Simulation summary

With DFT (LDA), we obtain for cubic CuMgPt₆ [Fm3̄m] (remark: doubtful) a near-Fermi-level density of states (DOS, window half-width ≈ 0.2 eV) of 0.786 states/eV per atom.
With SevenNet-0 (machine-learned potential), we obtain for KBaGaO3 [C2/m] a V/N of 20 A^3/atom.
With MACE-MPA-0 (machine-learned potential), we obtain for rhombohedral AsBaO₃ [R3m] (remark: without LO-TO splitting) a highest-frequency Γ mode without LO–TO splitting of 759 cm-1.
Calculations on orthorhombic F₃H₂P [Cmcm] (pressurized to 1.5 GPa) with PBEsol+D3 yield a V/N of 10 A^3/atom.
Calculations on GdScO2 [R-3m] with SevenNet-l3i5 (machine-learned potential) yield a formation energy per atom of -2.9 eV/atom.
With HSEsol, we obtain for orthorhombic Ca₂Ga₄Sr [Immm] a V/N of 26 A^3/atom.
With DFT-PBEsol, we obtain for monoclinic AcCuF₆ [C2/m] (pressurized to 7.5 GPa) a maximum zone-centre vibrational frequency of the computational cell of 597.8 cm-1 and a largest on-site spin moment of 1.104 Bohr magnetons.
With r²SCAN+SOC, we obtain for PdPtZn10 [C2/m] a formation energy per atom of -0.2 eV/atom.
With HISS, we obtain for orthorhombic tungsten [Cccm] a calculated VBM–CBM gap of 0.0 eV. When W (Im-3m) is measured, the band gap is 0 eV (a metal, no gap).
Calculations on monoclinic Pb₇Sn₃ [C2/m] (with the lattice vectors of In₇Sn₃) with DFT-PBEsol yield an average distance from each atom to its closest neighbor of 3.221 Å and a ⟨d_NN⟩ (Pb site, 12-fold coordination) of 3.331 Å.
Calculations on LuSbO4 [P21/c] with DFT-HSE06 yield a calculated E_g (direct) of 3.907 eV.
With PET-OMAD-S (machine-learned potential), we obtain for B20 NiSi [P213] a bulk modulus K of 182 GPa. As measured, NiSi (P213) has a bulk modulus of 161 GPa (powder, diamond anvil cell XRD at room temperature).
Calculations on tetragonal Ag₂Mn [P4/nmm] with DFT-PBEsol (remark: not the ground state) yield a volumetric mass density of 9.671 g/cm3, an average distance from each atom to its closest neighbor of 2.721 Å, a unit-cell edge length a of 2.816 Å, a unit-cell edge length c of 11.72 Å and a ⟨d_NN⟩ (Mn site, 12-fold coordination) of 2.721 Å.
With r²SCAN+D3(BJ), we obtain for rhombohedral AlB₂BaGaO₇ [R3] (remark: doubtful: it includes the strain energy of another functional's geometry) a mixing energy relative to BaGa₂B₂O₇ and BaAl₂B₂O₇ in the R32 structure of -2.210 meV atom⁻¹.
With HSE12, we obtain for tetragonal CaFe₂Si₂ [I4/mmm] (-2% uniaxial strain parallel to [100]) a net magnetic moment μ of 1.2 μ_B/atom.
With DFT-r2SCAN, we obtain for tetragonal Cu₃Ni [I4/mmm] a formation energy per atom of 0.0 eV/atom.
With DFT-PBEsol, we obtain for orthorhombic Hf₂N₄NbZr [Pmmm] a min. optical phonon freq. at Γ (imag. as negative) of 115.1 cm-1.
Calculations on rock-salt AlAs [Fm-3m] with DFT-PBEsol yield a formation energy per atom of -0.2 eV/atom. When AlAs (cubic, F-43m) is measured, the formation enthalpy is -116.3 kJ/mol, or -0.6027 eV/atom (298 K).
Calculations on tetragonal AlGeNaO₄ [I4̄] with GW (G0W0@HSE06) yield a calculated VBM–CBM gap of 7.7 eV.
Calculations on tetragonal IO₂SbSn [I4mm] with DFT-r2SCAN yield a hole conductivity effective mass (directional harmonic mean) of 0.876 mₑ.
Calculations on tetragonal Ba₂BrInO₃ [P4/nmm] (-2% (001) biaxial strain) with TASK yield a calculated VBM–CBM gap of 3.4 eV.
With HSE12s, we obtain for Ru2PtCuAl4 [C222] a V/N of 14 A^3/atom.
With DFT-PBEsol, we obtain for tetragonal InLuScZn [I4/mmm] (+3% biaxial strain parallel to (110), zero out-of-plane strain) a near-Fermi-level density of states (DOS, window half-width ≈ 0.2 eV) of 0.752 states/eV per atom, an E_strained − E_unstrained of 17.60 meV atom⁻¹ and an average of the two in-plane principal stresses (tension taken as positive) of 4.213 GPa.
With PBE0+SOC, we obtain for orthorhombic ordered Mg₀.₅Zn₀.₅S₀.₇₅Te₀.₂₅ [Amm2] (-2.4% uniaxial strain parallel to [010]) a calculated E_g (direct) of 2.607 eV, an E_strained − E_unstrained of 2.990 meV atom⁻¹ and a uniaxial stress σ (positive in tension) of -1.705 GPa.